When xenotime YPO4 (I41/amd) is calculated with r²SCAN0, the lattice constant a is 6.871 Å and the lattice constant c is 5.997 Å. Measurements on it find a = 6.895, c = 6.028 Å (diffraction).
When Ni31Si12 (P321) is calculated with vdW-DF-cx, the lattice constant a is 6.615 Å and the lattice constant c is 12.166 Å. In experiments on it, a = 6.667, c = 12.277 Å (γ, Ni31Si12 type).
We ran B3LYP on AsI3 (R-3) (remark: it relaxed far from the starting structure) and found that its lattice constant a is 8.263 Å and its lattice constant c is 33.789 Å. In the lab, it shows a = 7.19, c = 21.36 Å (trigonal, D0_5 type).
We ran optB88-vdW on TmAu3 (Pmmn) and found that its lattice constant a is 5.005 Å, its lattice constant b is 6.129 Å and its lattice constant c is 5.113 Å. As measured, it has a = 5.068, b = 6.03, c = 4.93 Å (diffraction, on the paper's own axes).
When hcp Re (P63/mmc) is calculated with vdW-DF3-opt2, the lattice constant a is 2.764 Å and the lattice constant c is 4.459 Å. When Re (P63/mmc) is measured, a = 2.76, c = 4.46 Å (hexagonal).
When orthorhombic NaBF4 is calculated with AM05, the lattice constant a is 6.991 Å, the lattice constant b is 6.326 Å and the lattice constant c is 6.973 Å. In experiments on it, a = 6.842, b = 6.272, c = 6.795 Å (293 K, synchrotron powder XRD, on the paper's own axes).
We ran HSEsol on Co2B (I4/mcm) and found that its lattice constant a is 4.873 Å and its lattice constant c is 4.269 Å. Experiment gives it a = 4.997, c = 4.213 Å (tetragonal I4/mcm, 0 K).
When BaLiF3 (Pm-3m) is calculated with HSE, the lattice constant a is 3.998 Å. In the lab, it shows a = 3.996 Å (inverse cubic perovskite, X-ray powder diffraction).
We ran r²SCAN+D4 on 312 MAX phase Ti3GeC2 and found that its lattice constant a is 3.083 Å and its lattice constant c is 17.759 Å. Experimentally, it has a = 3.07, c = 17.76 Å.
We ran vdW-DF3-opt2 on cubic AlSb and found that its lattice constant a is 6.187 Å. When AlSb (F-43m) is measured, a = 6.136 Å (zincblende, 298 K).
We ran B3LYP on trirutile CoSb2O6 and found that its lattice constant a is 4.710 Å and its lattice constant c is 9.373 Å. When CoSb2O6 (P42/mnm) is measured, a = 4.649, c = 9.276 Å (trirutile).
When orthorhombic PtSi is calculated with LDA, the lattice constant a is 5.547 Å, the lattice constant b is 3.594 Å and the lattice constant c is 5.877 Å. Experimentally, it has a = 5.93 Å (oP8, on the paper's own axes).
We ran MS2 on triclinic TlSbS2 and found that its lattice constant a is 6.186 Å, its lattice constant b is 6.356 Å, its lattice constant c is 11.799 Å, its cell angle α is 101.42 degrees, its cell angle β is 97.12 degrees and its cell angle γ is 104.30 degrees. When it is measured, a = 6.123, b = 6.293, c = 11.838 Å (on the paper's own axes).
We ran PBE+D3 on NbAlCa2O6 (P21/c) and found that its lattice constant a is 5.360 Å, its lattice constant b is 5.435 Å, its lattice constant c is 9.301 Å and its cell angle β is 125.05 degrees. In the lab, it shows a = 5.377, b = 5.416 Å (295 K, neutron powder diffraction, on the paper's own axes).
When CdTl4I6 (P4/mnc) is calculated with optB88-vdW, the lattice constant a is 9.250 Å and the lattice constant c is 9.706 Å. Measurements on CdTl4I6 (P4/mnc) find a = 9.222, c = 9.603 Å (Tl4HgBr6 type).
We ran r²SCAN+D3 on hemimorphite (Zn4Si2O7(OH)2·H2O) and found that its lattice constant a is 8.388 Å, its lattice constant b is 10.699 Å and its lattice constant c is 5.065 Å. In the lab, it shows a = 8.366, b = 10.714, c = 5.113 Å (70 K, diffraction, on the paper's own axes).
We ran optB86b-vdW on vacancy-ordered double perovskite Cs2TeBr6 (Fm-3m) and found that its lattice constant a is 10.882 Å. In the lab, Cs2TeBr6 (Fm-3m) shows a = 10.919 Å (cubic).
When Cr7C3 (Pnma) is calculated with revPBE+D3, the lattice constant a is 4.432 Å, the lattice constant b is 6.856 Å and the lattice constant c is 11.917 Å. When it is measured, a = 4.526, b = 7.01, c = 12.142 Å (diffraction, on the paper's own axes).
We ran SCAN on Sn2ZnNa2S6 (Fdd2) and found that its lattice constant a is 13.049 Å, its lattice constant b is 23.655 Å and its lattice constant c is 7.307 Å. As measured, it has a = 12.951, b = 23.58, c = 7.285 Å (293 K, diffraction, on the paper's own axes).
We ran BEEF-vdW on InTiPd2 (Fm-3m) and found that its lattice constant a is 6.492 Å. Experiment gives it a = 6.365 Å.
When A15 Nb3Sn (Pm-3n) is calculated with HSE, the lattice constant a is 5.279 Å. Experimentally, it has a = 5.289 Å (beta-W type, polycrystal, X-ray diffraction).
We ran GGA-PBE on ZnSeO3 (Pbca) and found that its lattice constant a is 6.391 Å, its lattice constant b is 11.987 Å and its lattice constant c is 7.548 Å. In the lab, it shows a = 6.225, b = 11.976, c = 7.188 Å (diffraction, on the paper's own axes).
We ran PBE0 on GdK3F6 (P21/c) and found that its lattice constant a is 6.392 Å, its lattice constant b is 6.643 Å, its lattice constant c is 11.062 Å and its cell angle β is 124.09 degrees. When it is measured, a = 6.376, b = 6.592 Å (single crystal, single-crystal X-ray diffraction, on the paper's own axes).
We ran revPBE on spinel-type K2HgC4N4 and found that its lattice constant a is 13.304 Å. Measurements on it find a = 12.76 Å (spinel).